BiLi2SbS4 in Pmn21, orthorhombic was studied in hybrid DFT (HSE06), where its computed smallest valence-to-conduction band separation at the same k-point equals 2.35 eV.

Within HSE06+D3, Mo3Nb2S8Cl2 in R3m, rhombohedral is found to have a computed smallest valence-to-conduction band separation at the same k-point of 1.41 eV and a crystallographic density Dx of 5.17 g cm⁻³.

NbO5As in P212121, orthorhombic was studied in hybrid DFT (HSE06), where its computed smallest valence-to-conduction band separation at the same k-point equals 4.30 eV.

Within hybrid DFT (HSE06), Al2Fe4WTi in P4/mmm, tetragonal is found to have a computed smallest valence-to-conduction band separation at the same k-point of 1.00 eV and a computed Eg^SOC of 0.80 eV.

Within hybrid DFT (HSE06), Al2MgO4 in P3m1, trigonal is found to have a computed smallest valence-to-conduction band separation at the same k-point of 6.01 eV.

Within hybrid DFT (HSE06), Sr2TmSbO6 in P21/c (remark: 4f levels left out) is found to have a computed smallest valence-to-conduction band separation at the same k-point of 5.76 eV and a computed Eg^SOC of 5.69 eV.

Within hybrid DFT (HSE06), 6H-AlN is found to have a computed smallest valence-to-conduction band separation at the same k-point of 5.56 eV. As measured, AlN (F-43m) has a smallest direct gap of 5.93 eV (film, spectroscopic ellipsometry).

Within hybrid DFT (HSE06), Al2MgSe4 in I-4, tetragonal is found to have a computed smallest valence-to-conduction band separation at the same k-point of 3.78 eV and a computed Eg^SOC of 3.65 eV.